With HSE06+D3, we obtain for NaBiS2 (space group C2) an energy above competing phases of 14 meV/atom.

In the lab, In0.5Al0.5P (zincblende random alloy, F-43m) shows a smallest direct gap of 2.6 eV (film, low-temperature optical absorption). With r²SCANh, we obtain for InAlP2 (space group P1) a computed band gap of 2.58 eV.

With DFT-r2SCAN, we obtain for monoclinic TlCr3O8 (space group C2/m, No. 12) a formation energy of -1.86 eV per atom.

Calculations on tetragonal Ba3SiO5 (space group I4/mcm, No. 140) with PBE0 yield a band gap by PBE0 of 5.75 eV.

Calculations on KAlTe2 (space group I-42d) with r²SCAN+rVV10 yield a density of 3.79 g/cm³, an energy above competing phases of 49 meV/atom and a cohesive energy of 3.32 eV/atom.

Calculations on rhombohedral LuMg2RuO6 (space group R3, No. 146) with DFT-r2SCAN yield a net magnetic moment of 0.00 μB per atom.

Calculations on cubic CaScNi4 (space group F-43m, No. 216) with DFT-r2SCAN yield a density of 6.26 g/cm³, an energy above competing phases of 41 meV/atom, a cohesive energy of 4.38 eV/atom and a states at Fermi level of 1.01 per eV per atom.

As measured, C4O2S4 (P21/c) has a volume of 17.27 Å³/atom (293 K, diffraction). With r²SCAN+D4, we obtain for monoclinic C4O2S4 (space group P21/c, No. 14) a volume of 17.7 Å³ per atom.

As measured, Na3As (P63/mmc) has a volume of 25.17 Å³/atom (diffraction). With HSEsol, we obtain for cubic Na3As (space group Fm-3m, No. 225) a volume of 21.9 Å³ per atom.

With DFT-r2SCAN, we obtain for tetragonal Ir2MnSb (space group I4/mmm, No. 139) a formation energy of -0.20 eV per atom.

With DFT-PBE, we obtain for cubic SrF2 (space group Fm-3m) a computed band gap of 6.78 eV.

With r²SCAN+U, we obtain for monoclinic Li2Cr3WO8 (space group Cc, No. 9) a formation energy of -2.33 eV per atom.